First-principles data

compound; space group; system; functional; result; lab value
La2SSe2; Cmcm; -; r²SCAN; median energy of optical excitations 5.243 eV; -
HfZr₂S₃Se₃; R3; two-dimensional crystal, 2 layers thick; HISS+SOC; "calculated direct band gap 2.381 eV; hole effective mass mh* harmonically averaged over directions 0.226 m0"; -
FeNi₅W₂; I4/mmm; -; HSE06; density of states within about 0.4 eV of the Fermi energy 0.891 states/eV per atom; -
LiCu₃TiTe₄; P4̄3m; S at the Te position, substituted fraction x = 1/16; LDA; "calculated largest spacing between adjacent energy levels near the Fermi level 0.905 eV; calculated ε(lowest unoccupied) − ε(highest occupied) 0.905 eV"; undoped LiCu3TiTe4 (P-43m): band gap 1.34 eV (powder, diffuse reflectance)
ZrTi₃Nb₃; P2₁/m; (010) surface, 11.8-Å-thick slab; r²SCAN; density of states within about 0.2 eV of the Fermi energy 1.460 states/eV per atom; -
Rb₂PdP₂; Cmcm; (100) surface, 13.0-Å-thick slab; HSE06; IP 2.70 eV; -
LaNbSi₃; P6₃/mmc; (112̄0) surface, 12.4-Å-thick slab; PBEsol; density of states within about 0.2 eV of the Fermi energy 0.666 states/eV per atom; -
LaAuO; R3̄m; (112̄0) surface, 8.1-Å-thick slab; HSE06; calculated direct band gap 1.608 eV; -